According to PBE+D3(BJ), Al₂NP (P6̄m2) (remark: doubtful: the cell is unstable against strain in DFT) has a c11 of 155.7 GPa, a c12 of 242.1 GPa, a c13 of 32.33 GPa, a c33 of 62.05 GPa and a c44 of 11.61 GPa.
At the DFT (PBE) level, MoRu (P4/mmm) (remark: without LO-TO splitting) shows an ω_max(Γ) of 206 1/cm.
At the r2SCAN meta-GGA level, a sheet of GeSnS2Se2 (+2.4% biaxial strain in its plane) shows a valence band maximum below the vacuum level of 6.4 eV.
At the DFT (PBEsol) level, a sheet of FeCl2 shows a mean nearest-neighbour distance of 2.429 angstrom, a distance between the outermost atomic planes of 2.809 angstrom, a lattice constant a of 3.433 angstrom and an average nearest-neighbor distance at the 6-coordinate Fe site of 2.429 angstrom.
According to WC, Fe₃Ni₂ intermetallic (C2/m) has a magnetic moment per atom of 1.7 μ_B/atom. In the lab, Fe0.6Ni0.4 (alloy, Fm-3m) shows a saturation moment per atom of 1.8 μB (experimental value quoted from Swartzendruber et al.).
According to MACE-MPA-0 (machine-learned potential), CoPdGeSi (Pmn21) has a Hill-averaged shear modulus G_H of 59.50 GPa and an aggregate Young's modulus Y (VRH) of 157.3 GPa.
At the PET-OMat-S (machine-learned potential) level, Ga₄PAsSb₂ (Pm) shows an E_f of -0.2 eV/atom.
At the SCAN level, TiHf₂NbO₈ (titanium hafnium niobium oxide) (Pmmm) (biaxially strained by +2.4% in the (100) plane, cell otherwise fixed) (remark: doubtful) shows an electronic density of states near the Fermi level (within about 0.4 eV) of 0.225 states/eV per atom and a spin polarization near the Fermi level of 41.81 %.
At the HSE06@PBE level, TlMgLaMoO₆ (F4̄3m) (using the KMgLaMoO₆ cell parameters) shows a computed band-gap energy of 2.1 eV.
At the SevenNet-l3i5 (machine-learned potential) level, InAl₂As₃ (indium aluminum arsenide) (P3m1) (under uniaxial strain of +0.8% in the [0001] direction) (remark: without LO-TO splitting) shows an ω_max(Γ) of 337 1/cm.
At the r2SCAN meta-GGA level, fluorite-type CrH₂ (remark: not the ground state; doubtful) shows a magnetic moment per atom of 1.1 μ_B/atom.
According to DFT (PBE), Mg₂Zn₂S₃Se (Amm2) (biaxially strained by +2% in the (100) plane, cell otherwise fixed) has a computed band-gap energy of 1.9 eV.
At the DFT-LDA level, GaAlAsSb (P3m1) (-1.6% biaxial strain in the (0001) plane) shows a strain energy of 6.218 meV/atom and an average in-plane stress (tensile positive) of -2.555 GPa.
At the DFT (PBEsol) level, alpha-TiPt shows an electronic density of states near the Fermi level (within about 0.2 eV) of 1.020 states/eV per atom and a mean carrier speed at the Fermi energy of 3.308 10⁵ m/s.
At the r2SCAN meta-GGA level, PbMgS₂ (lead magnesium sulfide) (P3m1) shows a computed band-gap energy of 1.4 eV.
At the DFT (PBE) level, MnHfO3 (R3c) (+1.5% biaxial strain in the (0001) plane, other dimensions held) shows a mean nearest-neighbour distance of 2.084 angstrom, a shortest Hf–neighbor distance in the first coordination shell of 2.072 angstrom and a maximum first-shell bond length around hafnium of 2.165 angstrom.
According to DFT (PBE), Cu₃Sn intermetallic (Pmmn) has an electronic density of states near the Fermi level (within about 0.2 eV) of 0.274 states/eV per atom.
At the rev-vdW-DF2 level, WReS₄ (tungsten rhenium sulfide) (P2₁/m) (at 3 GPa) shows an electronic density of states near the Fermi level (within about 0.4 eV) of 0.334 states/eV per atom.
At the DFT (PBEsol) level, LaRh2InPb (I4mm) shows a mass density of 9.936 g cm⁻³, a mean nearest-neighbour distance of 2.770 angstrom, a lattice constant a of 4.461 angstrom, a cell length c of 11.20 angstrom and an average nearest-neighbor distance at the 5-coordinate Pb site of 2.688 angstrom.
At the r²SCAN+rVV10 level, ScBi₂FeO₆ (scandium bismuth iron oxide) (R3) (shear strain of +4.5% between the [112̄0] and [0001] directions) (remark: not the ground state) shows a maximum local spin moment of 3.847 Bohr magnetons.
At the DFT-LDA level, YFe2B2 (I4/mmm) (-4.5% biaxial strain in the (100) plane, other dimensions held) shows a computed band-gap energy of 0.0 eV.
According to DFT (PBE), Al₄SbAs₃ (P4̄3m) (under uniaxial strain of +3% in the [001] direction) has a CBM effective mass of 0.12 m_0.
At the AM05 level, PdCu₅Sn₂ intermetallic (Pm) (under uniaxial strain of -0.5% in the [100] direction) shows a computed band-gap energy of 0.0 eV.
At the DFT (PBEsol) level, Ge₂Si₃C₃Sn₂ (R3m) (biaxial ε_∥ = +1%, (0001) plane) shows a lattice constant a of 3.626 angstrom, a cell length c of 44.47 angstrom, a mass density of 4.949 g cm⁻³, a mean nearest-neighbour distance of 2.101 angstrom, a shortest Sn–neighbor distance in the first coordination shell of 2.183 angstrom and a maximum first-shell bond length around tin of 2.213 angstrom.